Calculated properties

Task: estimate the r²SCAN and r²SCAN+rVV10 result for SnGe₃S₄ (Pm, monoclinic).
Answer: refractive index with the optical electric field at polar angle 75° from the z-axis and azimuthal angle 180° from the x-axis 3.252, refractive index with the optical electric field at polar angle 15° from the z-axis and azimuthal angle 0° from the x-axis 3.396 and refractive index for light polarized along the b axis 3.429

Q: What does DFT-r2SCAN give for YScCF₂ (P3m1, trigonal)?
A: The ordinary index of refraction n_o (E ⊥ c) is 2.756 and the refractive index for light polarized along the c axis is 2.021.

Q: What does DFT-r2SCAN give for CdP2 (Pna21)?
A: The refractive index for light polarized along the a axis is 2.898, the refractive index for light polarized along the b axis is 2.962 and the refractive index for light polarized along the c axis is 3.023.
Measurements on CdP2 (P43212) find a refractive index of 3.422 (single crystal, at 632.8 nm, in the basal plane, 293 K) and a refractive index of 3.281 (single crystal, at 632.8 nm, along c, 293 K).

Task: estimate the DFT-r2SCAN result for chalcopyrite InAlAs2 (I-42d).
Answer: ordinary index of refraction n_o (E ⊥ c) 3.141 and refractive index for light polarized along the c axis 3.103

Task: estimate the DFT-r2SCAN result for BaAu₂SnSeS₃ (P1, triclinic).
Answer: refractive index with the optical electric field at polar angle 51° from the z-axis and azimuthal angle −32° from the x-axis 2.398, refractive index with the optical electric field at polar angle 89° from the z-axis and azimuthal angle 58° from the x-axis 2.539 and refractive index with the optical electric field at polar angle 39° from the z-axis and azimuthal angle 149° from the x-axis 2.744

Task: estimate the DFT-r2SCAN result for CaHfV₂O₈ (I4̄m2, tetragonal).
Answer: ordinary index of refraction n_o (E ⊥ c) 2.003 and refractive index for light polarized along the c axis 2.212

Task: estimate the DFT-r2SCAN result for ScP₃O₉ (Cc, monoclinic).
Answer: refractive index with the optical electric field at polar angle 16° from the z-axis and azimuthal angle 0° from the x-axis 1.610, refractive index for light polarized along the b axis 1.614 and refractive index with the optical electric field at polar angle 74° from the z-axis and azimuthal angle 180° from the x-axis 1.632

Task: estimate the DFT-r2SCAN result for NbOI₃ (C2, monoclinic).
Answer: refractive index for light polarized along the b axis 2.470, refractive index with the optical electric field at polar angle 57° from the z-axis and azimuthal angle 0° from the x-axis 2.577 and refractive index with the optical electric field at polar angle 33° from the z-axis and azimuthal angle 180° from the x-axis 2.600

Q: What does DFT-r2SCAN give for PtSnO₄ (I4₁md, tetragonal)?
A: The ordinary index of refraction n_o (E ⊥ c) is 2.507 and the refractive index for light polarized along the c axis is 2.627.

Q: What does r²SCAN and r²SCAN+rVV10 give for CsSmSiS₄ (P2₁2₁2₁, orthorhombic)?
A: The refractive index for light polarized along the a axis is 2.165, the refractive index for light polarized along the b axis is 2.123 and the refractive index for light polarized along the c axis is 1.954.

Q: What does DFT-r2SCAN give for Zn₇P₁₀ (Fdd2, orthorhombic)?
A: The refractive index for light polarized along the a axis is 3.382, the refractive index for light polarized along the b axis is 3.563 and the refractive index for light polarized along the c axis is 3.459.

Task: estimate the DFT-r2SCAN result for ZnIn₂SeS₃ (P1, triclinic).
Answer: refractive index with the optical electric field at polar angle 69° from the z-axis and azimuthal angle 133° from the x-axis 2.424, refractive index with the optical electric field at polar angle 49° from the z-axis and azimuthal angle 22° from the x-axis 2.434 and refractive index with the optical electric field at polar angle 49° from the z-axis and azimuthal angle −118° from the x-axis 2.442

Task: estimate the DFT-r2SCAN result for Ag2TeSe2S (Cc).
Answer: refractive index with the optical electric field at polar angle 17° from the z-axis and azimuthal angle 0° from the x-axis 3.506, refractive index for light polarized along the b axis 3.713 and refractive index with the optical electric field at polar angle 73° from the z-axis and azimuthal angle 180° from the x-axis 3.750

Q: What does DFT-r2SCAN give for CaZrGe₂O₇ (C2, monoclinic)?
A: The refractive index with the optical electric field at polar angle 28° from the z-axis and azimuthal angle 180° from the x-axis is 1.833, the refractive index for light polarized along the b axis is 1.849 and the refractive index with the optical electric field at polar angle 62° from the z-axis and azimuthal angle 0° from the x-axis is 1.866.

Task: estimate the DFT-r2SCAN result for GaPSe₃S (P1, triclinic).
Answer: refractive index with the optical electric field at polar angle 71° from the z-axis and azimuthal angle −100° from the x-axis 2.474, refractive index with the optical electric field at polar angle 83° from the z-axis and azimuthal angle −7° from the x-axis 2.514 and refractive index with the optical electric field at polar angle 20° from the z-axis and azimuthal angle 104° from the x-axis 2.571

Q: What does DFT-r2SCAN give for SrNb₆O₁₆ (Amm2, orthorhombic)?
A: The refractive index for light polarized along the a axis is 2.610, the refractive index for light polarized along the b axis is 2.243 and the refractive index for light polarized along the c axis is 2.311.

Q: What does r²SCAN and r²SCAN+rVV10 give for Mg₂CdZn₂Se₅ (Imm2, orthorhombic)?
A: The refractive index for light polarized along the a axis is 2.343, the refractive index for light polarized along the b axis is 2.318 and the refractive index for light polarized along the c axis is 2.328.

Q: What does DFT-r2SCAN give for Be₂GeSiN₄ (I4̄, tetragonal)?
A: The ordinary index of refraction n_o (E ⊥ c) is 2.138 and the refractive index for light polarized along the c axis is 2.155.

Q: What does r²SCAN and r²SCAN+rVV10 give for BaAu2GeSe2S2 (C2)?
A: The refractive index with the optical electric field at polar angle 52° from the z-axis and azimuthal angle 0° from the x-axis is 2.467, the refractive index for light polarized along the b axis is 2.574 and the refractive index for light polarized along the c axis is 2.779.

Q: What does DFT-r2SCAN give for CaAlO(BO3) (Ccc2)?
A: The refractive index for light polarized along the a axis is 1.595, the refractive index for light polarized along the b axis is 1.576 and the refractive index for light polarized along the c axis is 1.621.

Q: What does r²SCAN and r²SCAN+rVV10 give for ZnIn₄P₄S (R3m, rhombohedral)?
A: The ordinary index of refraction n_o (E ⊥ c) is 2.961 and the refractive index for light polarized along the c axis is 2.924.

Q: What does DFT-r2SCAN give for Sc₃InS₆ (R3, rhombohedral)?
A: The ordinary index of refraction n_o (E ⊥ c) is 2.746 and the refractive index for light polarized along the c axis is 2.757.

Q: What does DFT-r2SCAN give for YTa(PO₄)₂(SO₄) (Cc, monoclinic)?
A: The refractive index with the optical electric field at polar angle 9° from the z-axis and azimuthal angle 180° from the x-axis is 1.650, the refractive index for light polarized along the b axis is 1.661 and the refractive index with the optical electric field at polar angle 81° from the z-axis and azimuthal angle 0° from the x-axis is 1.674.

Task: estimate the r²SCAN and r²SCAN+rVV10 result for CuInSe2 (I-42m).
Answer: ordinary index of refraction n_o (E ⊥ c) 2.628 and refractive index for light polarized along the c axis 2.649
In experiments on CuInSe2 (I-42d), the refractive index is 2.95 (at 1378 nm, along c, spectroscopic ellipsometry). In experiments on CuInSe2 (chalcopyrite, I-42d), the refractive index is 2.937 (single crystal, at 1378 nm, in the basal plane, 300 K, spectroscopic ellipsometry).